{"formula": "YCo₂In", "sg": "Pmma", "xc": "PBEsol", "magnetic moment [μB/atom]": 0.53}
{"formula": "C6Al2Cl10N2S4", "sg": "P-1", "xc": "HSE06+D3", "lattice constant a [Å]": 7.229, "lattice constant b [Å]": 7.343, "lattice constant c [Å]": 11.37, "density [g/cm³]": 1.910, "mean distance to the nearest neighbour [Å]": 1.758, "shortest distance from Cl to its first shell of neighbours [Å]": 1.677, "expt.": "a = 7.202, b = 7.229, c = 11.284 Å (293 K, X-ray diffraction, on the paper's own axes)"}
{"formula": "C₈H₈N₂O₂", "sg": "C2/c", "case": "under 1.5 GPa", "xc": "HISS", "electron effective mass [m_e]": 1.46}
{"formula": "FePd₆Ni₂", "sg": "Fmmm", "case": "(001) biaxial strain, ε = +2.4%", "xc": "PET-OMat-S (machine-learned potential)", "volume [Å³/atom]": 14.3}
{"formula": "Cu₆Hf₂TiAs₆", "sg": "P3̄1m", "xc": "PBEsol", "volume [Å³/atom]": 16.3}
{"formula": "CsVAs₂O₇", "sg": "C2", "case": "(010) biaxial strain, ε = +1.5%", "xc": "PBEsol", "largest spin moment on one atom [μB]": 1.397, "energy relative to the unstrained cell [meV/atom]": 1.215, "mean in-plane stress, positive in tension [GPa]": 0.793}
{"formula": "Al₈PAs₃Sb₄", "sg": "C2", "case": "-1.5% [010] uniaxial strain", "xc": "optB88-vdW", "hole mass (harmonic mean over directions) [m_e]": 0.243}
{"formula": "Ti₄IrRh₃As₄", "sg": "P4̄3m", "xc": "vdW-DF-cx", "electron effective mass [m_e]": 0.62}
{"formula": "Mo₂TaNbAs₆", "sg": "Cm", "case": "under 6 GPa", "xc": "r2SCAN", "lattice constant a [Å]": 13.49, "lattice constant b [Å]": 3.256, "lattice constant c [Å]": 9.792, "density [g/cm³]": 8.691, "mean distance to the nearest neighbour [Å]": 2.504, "shortest distance from Nb to its first shell of neighbours [Å]": 2.550}
{"formula": "In₂Sb₂Al₃As₇", "sg": "R3m", "case": "lattice fixed to that of In₂Ga₂Al₃As₇", "xc": "r2SCAN", "density of states within about 0.4 eV of the Fermi level [states/eV per atom]": 0.322}
{"formula": "Ir₄CuNi₃", "sg": "Pmm2", "xc": "r2SCAN", "density of states within about 0.4 eV of the Fermi level [states/eV per atom]": 1.216, "energy relative to the Fmm2 order [meV/atom]": -0.357}
{"formula": "C₆H₁₄P₄O₄Te₂", "sg": "P1̄", "case": "(001)-plane biaxial strain: +2.4%, cell clamped out of plane", "xc": "rVV10", "mean distance to the nearest neighbour [Å]": 1.371, "shortest distance from Te to its first shell of neighbours [Å]": 2.051, "longest distance from Te to its first shell of neighbours [Å]": 2.051}
{"formula": "CuAl2S3I", "sg": "Cm", "xc": "mBJ", "theoretical smallest direct gap [eV]": 2.166}
{"formula": "Ti₅Ge₃O", "sg": "P6₃/mcm", "xc": "MACE-MPA-0 (machine-learned potential)", "elastic constant C44 [GPa]": 82.87, "Poisson's ratio (Hill average)": 0.289, "longitudinal speed of sound in a polycrystal [km/s]": 6.767, "transverse speed of sound in a polycrystal [km/s]": 3.687, "elastic Debye temperature [K]": 502.6}
{"formula": "Fe₃Co₄Mn₃", "sg": "P3m1", "case": "lattice fixed to that of Fe₃Co₄Pd₃", "xc": "PBEsol", "remark": "doubtful", "density of states within about 0.2 eV of the Fermi level [states/eV per atom]": 1.495, "spin polarisation near the Fermi level [%]": -21.92, "largest spin moment on one atom [μB]": 2.881}
{"formula": "UPt₄Cu", "sg": "F4̄3m", "xc": "PBEsol", "remark": "doubtful: the cells may be in different spin or electronic states, so their differences needn't come from the stated change", "density of states within about 0.2 eV of the Fermi level [states/eV per atom]": 1.093}
{"formula": "Ta3Cr2", "sg": "I4/mmm", "case": "+1.2% biaxial strain in the (001) plane", "xc": "PET-OMat-S (machine-learned potential)", "volume [Å³/atom]": 15.7}
{"formula": "K₃NbO₄", "sg": "I4̄2m", "xc": "PBEsol", "formation energy [eV/atom]": -2.24}
{"formula": "CuHg₂AlSe₄", "sg": "Cm", "xc": "WC", "volume [Å³/atom]": 24.3}
{"formula": "KMgBiI₆", "sg": "P312", "case": "(0001) biaxial strain, ε = +1.5%", "xc": "r2SCAN", "theoretical band gap [eV]": 3.11}
{"formula": "HgCl₂", "sg": "Cmc2₁", "xc": "PET-OMat-S+D3(BJ) (machine-learned potential)", "volume [Å³/atom]": 28.9, "expt.": "HgCl2 (Pnma): volume 27.37 Å³/atom (diffraction)"}
{"formula": "ZnCdVN₃", "sg": "Cm", "xc": "r2SCAN", "mean distance from the V site to its 4 nearest neighbours [Å]": 1.826}
{"formula": "NaAg₂AlCl₆", "sg": "R3", "xc": "PBEsol", "hole mass (harmonic mean over directions) [m_e]": 2.843, "shear modulus (Hill average) [GPa]": 9.92, "Young's modulus (Hill average) [GPa]": 27.19, "elastic constant C11 [GPa]": 56.83, "elastic constant C12 [GPa]": 35.94}
{"formula": "AuGaSe2", "sg": "P-4m2", "xc": "r2SCAN", "volume [Å³/atom]": 24.6}